Simulation summary

With DFT-HSE06, we obtain for neutral O in an interstitial position in Sc$_3$InAl$_3$N$_7$ in Cm (42-atom supercell) a theoretical maximum gap around the Fermi energy of 2.945 eV and a theoretical highest occupied to lowest unoccupied eigenvalue gap of 2.945 eV.

With PBEsol0, we obtain for NaLaNiWO6 in P21/m a theoretical maximum gap around the Fermi energy of 4.747 eV, a theoretical highest occupied to lowest unoccupied eigenvalue gap of 4.747 eV and a largest single-site spin moment (m$_{max}$) of 1.734 μ_B.

Calculations on N substituting for O (site 2 of 2) in LiC2HO2 in P-1 (1 in 16) with DFT-HSE06 (remark: doubtful: the cell isn't fully relaxed) yield a theoretical maximum gap around the Fermi energy of 3.802 eV, a theoretical highest occupied to lowest unoccupied eigenvalue gap of 3.802 eV, a M$_{tot}$ per cell of 1 μ_B and a largest single-site spin moment (m$_{max}$) of 0.467 μ_B.

With mTASK, we obtain for a neutral Pd interstitial in Li2PdTeO6 in R3 (40-atom cell) a theoretical maximum gap around the Fermi energy of 1.494 eV and a theoretical highest occupied to lowest unoccupied eigenvalue gap of 0.550 eV.

With PBEsol+U, we obtain for a neutral O vacancy (site 3 of 3) in BaCrSeO$_6$ in C2 (27-atom supercell) a theoretical maximum gap around the Fermi energy of 1.002 eV and a theoretical highest occupied to lowest unoccupied eigenvalue gap of 1.002 eV.

Calculations on neutral antisite P on the As sublattice (site 2 of 3) in GaAl$_5$P$_3$As$_3$ in Pm (24-atom supercell) with DFT-HSE06 yield a theoretical maximum gap around the Fermi energy of 2.142 eV and a theoretical highest occupied to lowest unoccupied eigenvalue gap of 2.142 eV.

Calculations on NaScBi$_2$O$_6$ in R3 with WC yield a theoretical maximum gap around the Fermi energy of 1.931 eV and a theoretical highest occupied to lowest unoccupied eigenvalue gap of 0.870 eV.

Calculations on NaH$_2$S$_2$O$_4$ in C2 with r2SCAN+D3(BJ) yield a theoretical maximum gap around the Fermi energy of 3.987 eV and a theoretical highest occupied to lowest unoccupied eigenvalue gap of 3.987 eV.

With HSEsol, we obtain for ordered Ga$_{0.6}$Al$_{0.4}$N in Imm2 a theoretical maximum gap around the Fermi energy of 3.848 eV and a theoretical highest occupied to lowest unoccupied eigenvalue gap of 3.848 eV. As measured, Ga0.6Al0.4N (alloy, wurtzite, P63mc) has a band gap of 4.22 eV (film, 295 K, optical transmission).

With GAM, we obtain for Ge3Bi10Se2Te21 in P3 (close pair) a theoretical maximum gap around the Fermi energy of 0.372 eV and a theoretical highest occupied to lowest unoccupied eigenvalue gap of 0.372 eV.

Calculations on a neutral Zn vacancy (site 3 of 3) in MgCd2Zn3Se6 in Cm (36-atom cell) with DFT (LDA) (remark: doubtful: the moment doesn't fit the electron count, so bands are partly filled on this k-mesh) yield a theoretical maximum gap around the Fermi energy of 0.916 eV and a theoretical highest occupied to lowest unoccupied eigenvalue gap of 0.000 eV.

With DFT-HSE06, we obtain for neutral antisite Cd on the Zn sublattice (site 3 of 5) in CdZn$_5$SeTe$_5$ in Cm (36-atom supercell) a theoretical maximum gap around the Fermi energy of 1.788 eV and a theoretical highest occupied to lowest unoccupied eigenvalue gap of 1.788 eV.